GGA-PBEsol run on K2Li4BiSb [Pmm2, no. 25] (remark: without LO-TO splitting) finished: highest Γ-point phonon frequency = 385 cm⁻¹
r²SCAN+rVV10 run on AlSiTe3 [C2/m, no. 12], same cell size and shape as InSiTe3 (remark: without LO-TO splitting) finished: highest Γ-point phonon frequency = 496 cm⁻¹
r²SCAN run on CaYIr2Ga [Imm2], +4.5% shear strain between [001] and [100] (remark: without LO-TO splitting) finished: highest Γ-point phonon frequency = 234 cm⁻¹
PET-OMat-S (machine-learned potential) run on CdIn4Sb4S [R3m, no. 160] (remark: without LO-TO splitting) finished: highest Γ-point phonon frequency = 269 cm⁻¹
PET-MAD-S 1.6 (machine-learned potential) run on RbLi2SbBr6 [R-3, no. 148], -1.6% equibiaxial strain in (0001) (remark: without LO-TO splitting) finished: highest Γ-point phonon frequency = 262 cm⁻¹
r²SCAN run on LaPdZnGe2 [I-4m2, no. 119], +2% equibiaxial strain in (110) (remark: without LO-TO splitting) finished: highest Γ-point phonon frequency = 213 cm⁻¹
PET-OMat-S (machine-learned potential) run on MoCuAl2 [P4/mmm, no. 123] (remark: without LO-TO splitting) finished: highest Γ-point phonon frequency = 359 cm⁻¹
HSE run on ZrAuGa2 [P4/mmm, no. 123] (remark: without LO-TO splitting) finished: highest Γ-point phonon frequency = 224 cm⁻¹
PET-OMat-S (machine-learned potential) run on ScAl2N3 [I-4m2, no. 119] (remark: without LO-TO splitting) finished: highest Γ-point phonon frequency = 729 cm⁻¹
PET-MAD-S 1.6+D3(BJ) (machine-learned potential) run on SrSiAs2 [I-42d, no. 122] (remark: without LO-TO splitting) finished: highest Γ-point phonon frequency = 416 cm⁻¹
r²SCAN run on MgSnSeO6 [P312, no. 149] (remark: without LO-TO splitting) finished: highest Γ-point phonon frequency = 675 cm⁻¹
r²SCAN run on V3In [Pm-3n, no. 223], at p = 6 GPa (remark: without LO-TO splitting) finished: highest Γ-point phonon frequency = 263 cm⁻¹
r²SCAN run on cuprite (copper(I) oxide), +2.25% [111] uniaxial strain (remark: without LO-TO splitting) finished: highest Γ-point phonon frequency = 651 cm⁻¹ [measured: unstrained Cu2O (cuprite, Pn-3m): highest zone-centre phonon 605 cm⁻¹ (single crystal, infrared reflectance with Kramers-Kronig transformation)]
r²SCAN run on Rb2YbCl4 [I4/mmm, no. 139] (remark: without LO-TO splitting) finished: highest Γ-point phonon frequency = 264 cm⁻¹
r²SCAN run on Cd4MgTe5 [I-4m2] (remark: without LO-TO splitting) finished: highest Γ-point phonon frequency = 267 cm⁻¹
PET-OMat-S (machine-learned potential) run on ordered HgS0.75Se0.25 [Pmn21, no. 31] (remark: without LO-TO splitting) finished: highest Γ-point phonon frequency = 253 cm⁻¹
SG4 run on Cs2Pb2I2Cl3Br [Amm2] (remark: without LO-TO splitting) finished: highest Γ-point phonon frequency = 215 cm⁻¹
r²SCAN run on tetragonal hafnia (remark: without LO-TO splitting) finished: highest Γ-point phonon frequency = 676 cm⁻¹ [measured: HfO2 (monoclinic, P21/c): highest zone-centre phonon 774 cm⁻¹ (highest Raman-active mode, Raman spectroscopy)]
PET-OMAD-S (machine-learned potential) run on Ir3Si2Al [P4/mmm, no. 123] (remark: without LO-TO splitting) finished: highest Γ-point phonon frequency = 421 cm⁻¹
HSE12 run on ZnSiAs2 (zinc silicon arsenide) [R3m, no. 160], at p = 6 GPa (remark: without LO-TO splitting) finished: highest Γ-point phonon frequency = 498 cm⁻¹
PET-MAD-S 1.6 (machine-learned potential) run on Au3TaS3Te [R3m] (remark: without LO-TO splitting) finished: highest Γ-point phonon frequency = 394 cm⁻¹
MACE-MPA-0 (machine-learned potential) run on Y2AsN [P4/mmm, no. 123], at p = 10 GPa (remark: without LO-TO splitting) finished: highest Γ-point phonon frequency = 322 cm⁻¹
GGA-PBEsol run on TaNi4Cu [F-43m] (remark: without LO-TO splitting) finished: highest Γ-point phonon frequency = 454 cm⁻¹
PET-OMat-S (machine-learned potential) run on Sr3BrCl5 [Amm2, no. 38] (remark: without LO-TO splitting) finished: highest Γ-point phonon frequency = 200 cm⁻¹